DFT results

compound & space group & system & method & remark & result & observed \\
\hline
rutile titanium dioxide & P4$_2$/mnm, #136 & - & r2SCAN & - & density ρ 4.25 g cm⁻³; E$_{hull}$ (compound itself excluded from the hull) 14 meV atom⁻¹; cohesive energy per atom 6.77 eV per atom & density = 4.17 g/cm³ (rutile), cohesive energy = 6.5805 eV per atom (rutile, 0 K) \\
Cr$_3$Fe$_2$Ag$_4$Na$_3$O$_{16}$ & Cm, #8 & - & r²SCAN+U & - & density ρ 4.87 g cm⁻³ & - \\
Al$_3$AgSb$_2$Te$_2$ & P$\bar{4}$m2, #115 & - & r²SCAN+rVV10 & - & G 22 GPa; E 58 GPa & - \\
Li8ZrW6N12 & C2/m & - & r2SCAN & - & atomic volume 9.2 Å3/atom & - \\
SrSc4O6 & C2/m & - & r²SCAN, from the optical spectrum & - & plasma frequency ω$_p$ of the free electrons 2.65 eV & - \\
Ti$_4$CO$_2$ & Cmmm, #65 & - & r2SCAN & - & theoretical E$_g$ 0.00 eV & - \\
cubic barium fluoride & - & - & r2SCAN & - & formation energy per atom -4.18 eV per atom & formation enthalpy = -1207.1 kJ/mol (298 K) \\
Zn(OH)2·H2O & P1 & - & r2SCAN & without LO-TO splitting & highest optical phonon frequency at Γ 3688 1/cm & - \\
Rh$_2$ScTmTe$_2$ & I$\bar{4}$2d, #122 & - & r²SCAN+rVV10, harmonic & - & RMS displacement of Te along one axis at 298 K (r2SCAN+rVV10) 0.068 Å & - \\
CuAsTeSe & P2$_1$/c, #14 & - & r2SCAN & - & density ρ 5.40 g cm⁻³; E$_{hull}$ (compound itself excluded from the hull) 7 meV atom⁻¹; cohesive energy per atom 3.01 eV per atom & - \\
ordered Cd$_{0.5}$Zn$_{0.5}$Sb & P2$_1$/c, #14 & - & r2SCAN & - & formation energy per atom -0.08 eV per atom & - \\
perovskite TiGdO$_3$ & - & - & r2SCAN & - & atomic volume 11.7 Å3/atom & - \\
Sb$_2$TeS$_2$ & Pm, #6 & - & r²SCAN+rVV10 & - & formation energy per atom -0.22 eV per atom & - \\
Al$_2$GdLaO$_6$ & R32, #155 & - & r2SCAN & - & density ρ 6.97 g cm⁻³; E$_{hull}$ (compound itself excluded from the hull) 17 meV atom⁻¹; cohesive energy per atom 6.80 eV per atom & - \\
MoN$_2$H$_2$ & P6$_3$/mmc, #194 & - & an optimally tuned hybrid with spin-orbit coupling & - & theoretical E$_g$ 2.45 eV & - \\
ZrTiO4 & P2/c & (010) surface & r2SCAN & - & VBM depth below vacuum 8.28 eV & - \\
MoTe2 & P63/mmc & - & HSE06+D3 & - & atomic volume 22.9 Å3/atom & volume = 24.96 Å³/atom (diffraction) \\
Cs3Ge & I-43m & wavelength: 555, thickness: 200 & r2SCAN & - & variation of reflectance R with polarisation at 555 nm 0 points & - \\
tellurium disulfide (TeS$_2$) & R$\bar{3}$m, #166 & - & r²SCAN+rVV10 & - & atomic volume 24.9 Å3/atom & - \\
AlCdAuLi$_3$As$_3$ (311) surface & C222$_1$, #20 & - & r2SCAN & may be polar & surface energy σ 0.52 J/m² & - \\
BaWO3F2 & P21 & - & r2SCAN & without LO-TO splitting & highest optical phonon frequency at Γ 965 1/cm & - \\
Nb$_4$Ca$_3$NaO$_{12}$ & Pm, #6 & - & r2SCAN & - & G 89 GPa; E 228 GPa & - \\
Ba4Pb2Mg11F34 & P-1 & - & r2SCAN & - & G 38 GPa; E 95 GPa & - \\
TlCu$_7$S & P4/nmm, #129 & - & r²SCAN+rVV10 & - & atomic volume 14.2 Å3/atom & - \\